compound  symmetry  theory  V/N [Å³ per atom]  measured
rhombohedral W₃Nb₅  R3̄m, No. 166  DFT-r2SCAN  17.1  -
orthorhombic ZnNi₃Pr₄  Pmm2, No. 25  DFT-r2SCAN  23.3  -
orthorhombic GaTeBr  Pnnm, No. 58  r²SCAN+rVV10  30.8  -
monoclinic trizinc diarsenate  P2₁/c, No. 14  r²SCAN+rVV10  13.0  volume 13.25 Å³/atom (diffraction)
CuPt-ordered GaInP₂  -  DFT-HSE06  23.0  -
tetragonal Ag₂SiP₂  I4̄2d, No. 122  DFT-r2SCAN  18.4  -
orthorhombic Cr₂CeB₆  Immm, No. 71  DFT-r2SCAN  9.2  volume 9.40 Å³/atom (diffraction)
monoclinic Cr₅Te₄Se₄  C2/m, No. 12  DFT-r2SCAN  22.9  -
triclinic Sn₇Cd₈RhSb₈As₈  P1, No. 1  r²SCAN+rVV10  30.4  -
cubic CdMg₂₆Se₂₇  Fm3̄m, No. 225  r²SCANh  20.5  -
beta-ZnPd  P4/mmm, No. 123  DFT-r2SCAN  13.9  volume 14.06 Å³/atom (diffraction)
monoclinic Ti₄Ga₂Ba₂O₁₃  C2/m, No. 12  r²SCAN+U  12.6  -